crystal	symmetry	system	theory	result	observed
CaFCl	P63/mmc	-	PET-OMAD-S (machine-learned potential)	mean atomic volume 17.7 Å3/atom	CaFCl (P4/nmm): volume = 17.23 Å³/atom (diffraction)
GaAlN2	P3m1	+2% uniaxial strain along [0001]	DFT-PBEsol	lattice parameter a 3.135 Å; length of lattice vector c 5.197 Å; ρ 4.683 g/cm^3; average nearest-neighbor distance ⟨d_NN⟩ 1.918 Å; shortest N–neighbor distance in the first coordination shell 1.909 Å; maximum first-shell N–neighbour separation r_max 1.980 Å	-
orthorhombic Cu2GeSe3	Imm2	-1% biaxial strain in the (001) plane	DFT-r2SCAN	maximum first-shell Ge–neighbour separation r_max 2.499 Å; out-of-plane strain ε_⊥ for the (001) orientation 1.238 %	-
Ge3Si	P-4m2	under biaxial strain of -3% in the (100) plane	DFT (LDA)	mean atomic volume 20.3 Å3/atom	-
FeNiB2	Amm2	under biaxial strain of +2.4% in the (001) plane, other dimensions fixed	DFT-PBE	net magnetization 0.31 μB per atom	-
HfSn3O8	P-42m	-	GW (G0W0@PBE)	calculated energy band gap 2.89 eV	-
SrRuO3	I4/mcm	+1.6% biaxial strain in the (001) plane	DFT (LDA)	DOS within ~0.2 eV of E_F 0.791 states/eV per atom; degree of spin polarisation around E_F -15.38 %; largest on-site spin moment 0.662 μ_B	unstrained SrRuO3 (perovskite, Pnma): ordered moment = 1.4 μB (for Ru, neutron diffraction)
WVO4	I-4m2	at 5 GPa	DFT-PBEsol	mean atomic volume 10.0 Å3/atom	-
LuSc5Ta2O14	C2	under biaxial strain of +3.6% in the (001) plane	DFT-PBEsol	hole conductivity effective mass (directional harmonic mean) 1.797 m_0; ΔE vs. the undeformed cell 22.18 meV/atom; mean in-plane stress σ_∥ (positive = tensile) 8.487 GPa	-
Cs2PbCdCl6	P4/mmm	under biaxial strain of +1% in the (001) plane	WC	hole conductivity effective mass (directional harmonic mean) 0.257 m_0	-
cubic Cs3Sb	Fm-3m	-	PBE0	calculated energy band gap 2.12 eV	band gap = 1.6 eV (DO3)
ScInAl2N4	I-4	-1.2% uniaxial strain parallel to [001]	PET-OMAD-S (machine-learned potential)	mean atomic volume 12.4 Å3/atom	-
RuCuAl4	P4/nmm	under biaxial strain of -1% in the (001) plane	DFT-PBE	out-of-plane strain ε_⊥ for the (001) orientation 1.159 %	-
KLaZr2O6	P4/mmm	-	DFT-r2SCAN	Voigt–Reuss–Hill shear modulus 89.30 GPa; E_VRH 227.8 GPa; c11 312.5 GPa; c12 73.17 GPa; c13 102.4 GPa	-
C14 TiZn2	P63/mmc	+3% biaxial strain in the (0001) plane	DFT-PBEsol	mean atomic volume 14.9 Å3/atom	unstrained TiZn2 (P63/mmc): volume = 15.19 Å³/atom (diffraction)
t-selenium	-	-	PBEsol+D3(BJ)	mean atomic volume 22.4 Å3/atom	volume = 26.10 Å³/atom (diffraction)